rSCAN gives the indium gallium aluminum phosphide In3Ga2AlP6 [Pm] (+6.75% shear strain between [010] and [100]) (remark: doubtful) a CBM effective mass of 0.20 m_0.
rVV10 predicts that C14H4S12 [P21] (-1.6% uniaxial strain along [100]) has a cell volume per atom of 16 Å^3/atom. As measured, unstrained C14H4S12 (P21) has a volume of 16.21 Å³/atom (210 K, diffraction).